Calculated properties

Calculations on antifluorite lithium telluride (-3% [001] uniaxial strain) with GW (G0W0 from PBE) yield a calculated minimum direct energy gap of 4.664 eV.

With HSE06@PBE, we obtain for rutile-type calcium bromide (space group #136) (under 2 GPa pressure) a calculated minimum direct energy gap of 5.933 eV.

Measurements on CdS (F-43m) find a band gap of 2.4 eV (zincblende, 300 K, direct). With HSE06@PBE, we obtain for zinc-blende cadmium sulphide (space group #216) a calculated minimum direct energy gap of 2.020 eV.

Experiment gives unstrained PbSe (rocksalt, Fm-3m) a smallest direct gap of 0.29 eV (300 K, direct). With GW (G0W0 from PBEsol), we obtain for rock-salt PbSe (space group Fm-3m) (+2% uniaxial strain along [110]) a calculated minimum direct energy gap of 0.703 eV.

Calculations on ordered Ge0.3Si0.7 (space group #8) ([100] axis strained by +2.4%, remaining dimensions unchanged) with HSE06@PBE yield a calculated minimum direct energy gap of 1.212 eV.

Experiment gives Ga0.25Al0.75N (alloy, wurtzite, P63mc) a band gap of 5.25 eV (film, 300 K, deep-UV photoluminescence). With PBE0, we obtain for ordered Ga0.25Al0.75N (space group #156) (+0.8% [0001] uniaxial strain) a calculated minimum direct energy gap of 5.520 eV.

Calculations on ordered AlAs0.5P0.5 (space group #156) ((10-10) plane strained biaxially by +3%) with GW (G0W0 from PBE) yield a calculated minimum direct energy gap of 2.263 eV.

With vdW-DF-C09, we obtain for ordered CdS0.2Te0.8 (space group #160) a calculated minimum direct energy gap of 0.327 eV.

With HSEsol, we obtain for NaFeS2 (space group #92) a calculated minimum direct energy gap of 2.126 eV and a maximum local spin moment of 3.565 μB.

Calculations on Li2TaSbO6 (space group P4/m) (at 6 GPa) with HSE06@PBE yield a calculated minimum direct energy gap of 4.293 eV.

When AlP (F-43m) is measured, the smallest direct gap is 3.63 eV (zincblende, 4 K, optical). With HSEsol, we obtain for zinc-blende aluminum phosphide a calculated minimum direct energy gap of 4.104 eV.

Calculations on Ga2AlBN4 (space group Cm) with PBE yield a calculated minimum direct energy gap of 2.655 eV.